First-principles data

Within r²SCAN+U, NaFe4Mo5O20 in P-1 is found to have an average volume per atom of 14.3 Å³/atom. As measured, it has a volume of 14.16 Å³/atom (293 K, diffraction). BaLa$_{3}$Se$_{4}$ (barium lanthanum selenide) in Cmmm, no. 65 was studied in r²SCAN+rVV10, where its average volume per atom equals 29.7 Å³/atom. Within r2SCAN meta-GGA, Cr$_{5}$MnCo$_{6}$ intermetallic in Cmmm, no. 65 is found to have an average volume per atom of 11.4 Å³/atom. Within r2SCAN meta-GGA, La2Pd5Au5 in Pmmm is found to have an average volume per atom of 19.6 Å³/atom. Mg$_{3}$Cu$_{2}$Zn$_{7}$ intermetallic in R-3m, no. 166 was studied in r2SCAN meta-GGA, where its average volume per atom equals 15.3 Å³/atom. YAuSnSe$_{3}$ (yttrium gold tin selenide) in Pnma, no. 62 was studied in r²SCAN+rVV10, where its average volume per atom equals 26.1 Å³/atom. Mg$_{2}$IrZn$_{6}$ intermetallic in P4$_{2}$/mnm, no. 136 was studied in r2SCAN meta-GGA, where its average volume per atom equals 14.7 Å³/atom. ScVFe$_{2}$ intermetallic in P4/mmm, no. 123 was studied in r2SCAN meta-GGA, where its average volume per atom equals 14.6 Å³/atom. Within r2SCAN meta-GGA, SrPdAuGe$_{2}$ (strontium palladium gold germanide) in I-4m2, no. 119 is found to have an average volume per atom of 20.6 Å³/atom. MgHf$_{2}$Ni$_{2}$ intermetallic in P4/mbm, no. 127 was studied in r2SCAN meta-GGA, where its average volume per atom equals 16.7 Å³/atom. Within r²SCAN+rVV10, FrAgZrSe$_{3}$ (francium silver zirconium selenide) in Cmcm, no. 63 is found to have an average volume per atom of 28.4 Å³/atom. WPdAu intermetallic in P4/nmm, no. 129 was studied in r2SCAN meta-GGA, where its average volume per atom equals 16.0 Å³/atom. Within r2SCAN meta-GGA, Li$_{3}$MnPu$_{2}$Se$_{6}$ (lithium manganese plutonium selenide) in C2/m, no. 12 is found to have an average volume per atom of 22.7 Å³/atom. Within r2SCAN meta-GGA, PbNpZrO$_{6}$ (lead neptunium zirconium oxide) in P-31c, no. 163 is found to have an average volume per atom of 15.8 Å³/atom. Na$_{3}$EuF$_{6}$ (sodium europium fluoride) in R-3, no. 148 was studied in r2SCAN meta-GGA, where its average volume per atom equals 15.3 Å³/atom. Ca$_{2}$Ni$_{4}$GaAs$_{3}$ (calcium nickel gallium arsenide) in P-4m2, no. 115 was studied in r2SCAN meta-GGA, where its average volume per atom equals 16.0 Å³/atom.